* Ag2In2TeSe3 [C2]: GGA-PBEsol calculated band gap 0.00 eV
* tetragonal Al2ZnAuLa [I-4m2, no. 119]: PET-MAD-S 1.6 (machine-learned potential) bulk modulus 87 GPa
* cubic PbRhTiLi [F-43m, no. 216], at 2.5 GPa: PET-OMAD-S (machine-learned potential) volume 15.5 Å³ per atom
* Mo2WRu3Ni6 [C2/m]: SevenNet-l3i5 (machine-learned potential) volume 12.8 Å³ per atom
* orthorhombic Ga6AsSb5 [Pmm2, no. 25]: r2SCAN meta-GGA (remark: doubtful: the gap is so narrow that the bands may be inverted) hole mass (harmonic mean over directions) 0.056 m_e
* zinc-blende CdTe [F-43m], at 1 GPa: GGA-PBEsol shear modulus (Hill average) 13.56 GPa, Young's modulus (Hill average) 37.05 GPa, elastic constant C11 56.91 GPa, elastic constant C12 40.75 GPa, elastic constant C44 19.19 GPa; vs expt.: CdTe (F-43m) at ambient pressure: shear modulus 14.2 GPa; CdTe (cubic, F-43m) at ambient pressure: C11 53.5 GPa, C12 36.8 GPa (single crystal); CdTe (zinc blende, F-43m) at ambient pressure: C44 20.61 GPa (77 K); CdTe (zincblende, F-43m) at ambient pressure: Young's modulus 37 GPa
* triclinic CdZn3SSe2Te [P1, no. 1], +1.6% uniaxial strain along [001], other dimensions held: HSE06 hybrid DFT calculated smallest direct gap 1.937 eV
* Mg4MnSe2Te3 [Imm2]: PET-OMat-S (machine-learned potential) (remark: not the ground state) shear modulus (Hill average) 13.65 GPa, Young's modulus (Hill average) 36.71 GPa, Poisson's ratio (Hill average) 0.344, longitudinal speed of sound in a polycrystal 3.924 km/s, transverse speed of sound in a polycrystal 1.913 km/s, elastic Debye temperature 204.0 K
* scheelite-type MoCaO4: r2SCAN+rVV10 volume 12.8 Å³ per atom; vs expt.: volume 12.99 Å³/atom (298 K, diffraction)
* TiNbCN [P-3m1]: PET-MAD-S 1.6 (machine-learned potential) volume 10.8 Å³ per atom
* InGaPSb [R3m], +1.2% uniaxial strain along [0001]: WC density of states within about 0.2 eV of the Fermi level 0.082 states/eV per atom, energy relative to the unstrained cell 1.179 meV/atom, uniaxial stress, positive in tension 1.117 GPa
* tetragonal Cu2AgAsTe4 [I-42m, no. 121]: HSE06 hybrid DFT (remark: doubtful) calculated band gap 0.29 eV
* monoclinic V2GaInO8 [C2/m, no. 12]: PBEsol0 (remark: doubtful: it includes the strain energy of another functional's geometry) energy of mixing from InVO4 and GaVO4 in the Cmcm structure -0.830 meV/atom
* triclinic AlPS3Se [P1, no. 1], +1.6% biaxial strain in the (001) plane: HSE06 hybrid DFT calculated band gap 3.09 eV
* tetragonal In2GeTe [I-42d, no. 122], -0.8% biaxial strain in the (001) plane: PET-MAD-S 1.6 (machine-learned potential) (remark: without LO-TO splitting) highest zone-center phonon 244 cm⁻¹
* Ag5AuZn4 [C2]: r2SCAN meta-GGA volume 15.9 Å³ per atom
* trigonal ZnCd3S3Te [P3m1, no. 156], -3% biaxial strain in the (0001) plane: r2SCAN meta-GGA strain normal to the (0001) plane 2.396 %
* trigonal MgCsSbCl6 [P312, no. 149]: GGA-PBEsol calculated smallest direct gap 3.511 eV
* rhombohedral La2AsTe [R-3m, no. 166], -1% biaxial strain in the (11-20) plane: PET-OMat-S (machine-learned potential) lowest optical phonon at the zone centre (negative if imaginary) 95.64 cm⁻¹
* orthorhombic In2CaTe4 [Cccm, no. 66]: r2SCAN meta-GGA volume 34.9 Å³ per atom
* tetragonal ZnLa2Ca [P4/mmm, no. 123]: OFR2 calculated band gap 0.00 eV
* YNb2Ge2 [I4/mmm]: DFT-LDA lowest optical phonon at the zone centre (negative if imaginary) 138.1 cm⁻¹
* orthorhombic AlTa [Cmmm, no. 65]: GGA-PBEsol formation energy -0.23 eV per atom; vs expt.: AlTa (phase not stated): formation enthalpy -19.2 kcal/mol, or -0.416 eV/atom (298 K)
* Sr2Cd4AlInSi2 [C2], at 1 GPa: r2SCAN meta-GGA calculated band gap 0.00 eV